Task: estimate the r2SCAN+rVV10 result for Cu2ZnS3 [P6_3/mmc].
Answer: V/N 17.4 A^3/atom

Task: estimate the r2SCAN+rVV10 result for CsRbSn2I6 [P21/m].
Answer: V/N 44.4 A^3/atom

Task: estimate the r²SCAN result for ordered W0.5Mo0.5GaB [Pmmn].
Answer: V/N 11.6 A^3/atom

Q: What does r2SCAN+rVV10 give for BaCaSb [I4/mmm]?
A: The V/N is 37.3 A^3/atom.

Q: What does r2SCAN+rVV10 give for TaS2 [P63mc]?
A: The V/N is 19.7 A^3/atom.
Experimentally, TaS2 (Fmm2) has a volume of 35.06 Å³/atom (diffraction).

Task: estimate the r²SCAN result for La3BiSe3 [P2_13].
Answer: V/N 29.1 A^3/atom

Q: What does r²SCAN give for Li2AgSc3S6 [P31m]?
A: The V/N is 20.1 A^3/atom.

Q: What does r²SCAN give for LaTa3O9 [Pmma]?
A: The V/N is 14.0 A^3/atom.
Experimentally, LaTa3O9 (Pnma) has a volume of 12.11 Å³/atom (diffraction).

Q: What does r2SCAN+U+rVV10 give for TiGe6NbMoF24 [P-1]?
A: The V/N is 14.4 A^3/atom.

Q: What does HSE06+D3 give for palladium selenite [P2_1/m]?
A: The V/N is 14.8 A^3/atom.
As measured, PdSeO3 (P21/m) has a volume of 15.14 Å³/atom (193 K, diffraction).

Task: estimate the r²SCAN result for Al6TeO12 [R-3].
Answer: V/N 9.1 A^3/atom

Q: What does r2SCAN+rVV10 give for CdGaBr3 [Pnma]?
A: The V/N is 28.7 A^3/atom.

Q: What does HSE give for Sr2Si3O8 [P21]?
A: The V/N is 14.5 A^3/atom.

Task: estimate the r²SCAN result for TaVC2 [I41/amd].
Answer: V/N 10.2 A^3/atom

Q: What does r²SCAN give for Ta48MnSi15 [P1]?
A: The V/N is 16.9 A^3/atom.

Task: estimate the GGA-PBEsol result for Re5IrAl7 [I4mm].
Answer: V/N 14.0 A^3/atom

Q: What does r²SCAN give for Mn2AlB [Cmcm]?
A: The V/N is 11.2 A^3/atom.

Task: estimate the HSE result for ZnBeGeSiN4 [Pc].
Answer: V/N 9.7 A^3/atom

Q: What does GGA-PBEsol give for YZr2O5Cl [P2_1/c]?
A: The V/N is 13.4 A^3/atom.

Q: What does r²SCAN give for Sm2GeSb [Cmcm]?
A: The V/N is 28.0 A^3/atom.

Q: What does r²SCAN give for Ti3Ag2N2 [R-3m]?
A: The V/N is 13.0 A^3/atom.

Q: What does r²SCAN give for CmZrO4 [Fd-3m]?
A: The V/N is 12.0 A^3/atom.

Task: estimate the r2SCAN+rVV10 result for RbSr2Co5Ge5 [P4/nmm].
Answer: V/N 20.1 A^3/atom

Q: What does r²SCAN give for KSc30Se45 [C2/m]?
A: The V/N is 26.7 A^3/atom.